With DFT-LDA, we obtain for D022 TaPd$_3$ an average volume per atom of 14.6 A^3/atom. Measurements on it find a volume of 15.01 Å³/atom (diffraction).
Calculations on PdAuZn (I4mm) with r²SCAN yield an average volume per atom of 15.2 A^3/atom.
With PET-MAD-S 1.6 (machine-learned potential), we obtain for NbMo$_2$Si$_6$ (C222) an average volume per atom of 13.6 A^3/atom.
Calculations on Mn$_2$OSe (Fdd2) with r²SCAN yield an average volume per atom of 17.5 A^3/atom.
Calculations on Pb$_2$ScNbO$_6$ (P4/mmm) with GGA-PBEsol yield an average volume per atom of 13.3 A^3/atom.
With GGA-PBEsol, we obtain for CaC2-type YC$_2$ (uniaxial strain ∥ [110]: +2%) an average volume per atom of 13.7 A^3/atom. Measurements on unstrained YC2 (I4/mmm) find a volume of 13.95 Å³/atom (diffraction).
With rVV10, we obtain for Ge$_2$S$_3$ (R-3m) an average volume per atom of 20.2 A^3/atom.
Calculations on YBi$_3$O$_4$Se$_2$ (Amm2) with PET-MAD-S 1.6 (machine-learned potential) yield an average volume per atom of 18.4 A^3/atom.
With optB86b-vdW, we obtain for RuCu$_3$ (Pmmm) an average volume per atom of 12.3 A^3/atom.
Calculations on SrCa$_2$Sb$_2$ (P-3m1) with HSE yield an average volume per atom of 36.6 A^3/atom.
Calculations on VTa (Cmmm) with OFR2 yield an average volume per atom of 15.6 A^3/atom.
Calculations on ordered Hg$_{0.2}$Zn$_{0.8}$Te (R3m) (external pressure of 2 GPa) with PET-OMat-S (machine-learned potential) yield an average volume per atom of 29.6 A^3/atom.
With r²SCAN+rVV10, we obtain for BaVN$_2$ (P4/nmm) an average volume per atom of 15.0 A^3/atom.
With GGA-PBEsol, we obtain for YGaAl$_2$ (P4/mmm) an average volume per atom of 18.7 A^3/atom.
With HSE, we obtain for W5MoN6 (P3m1) an average volume per atom of 11.5 A^3/atom.
With DFT-LDA, we obtain for VAg (P4/nmm) (external pressure of 16 GPa) an average volume per atom of 13.5 A^3/atom.
Calculations on BaSrPd$_2$Zn$_2$ (P-3m1) with DFT-LDA yield an average volume per atom of 23.3 A^3/atom.
With GGA-PBEsol, we obtain for YCdGa (P6$_3$mc) (external pressure of 4 GPa) an average volume per atom of 20.6 A^3/atom.
With PET-OMat-S (machine-learned potential), we obtain for NiGe (Pm-3m) an average volume per atom of 13.1 A^3/atom. In the lab, NiGe (Pnma) shows a volume of 13.40 Å³/atom (diffraction).
Calculations on Nb$_2$Os$_3$Sn$_2$ (R3m) with DFT-LDA yield an average volume per atom of 17.5 A^3/atom.
With r²SCAN, we obtain for orthorhombic KCN (Pmmn) an average volume per atom of 22.5 A^3/atom.
Calculations on Sr$_2$ScTaO$_6$ (I4/m) with r²SCAN yield an average volume per atom of 13.1 A^3/atom.
Calculations on Ba$_2$MnZn$_2$Sb$_2$O$_2$ (I4/mmm) with HSE yield an average volume per atom of 21.8 A^3/atom.
Calculations on YZr$_2$Rh$_3$ (P4/mmm) with GGA-PBEsol yield an average volume per atom of 18.0 A^3/atom.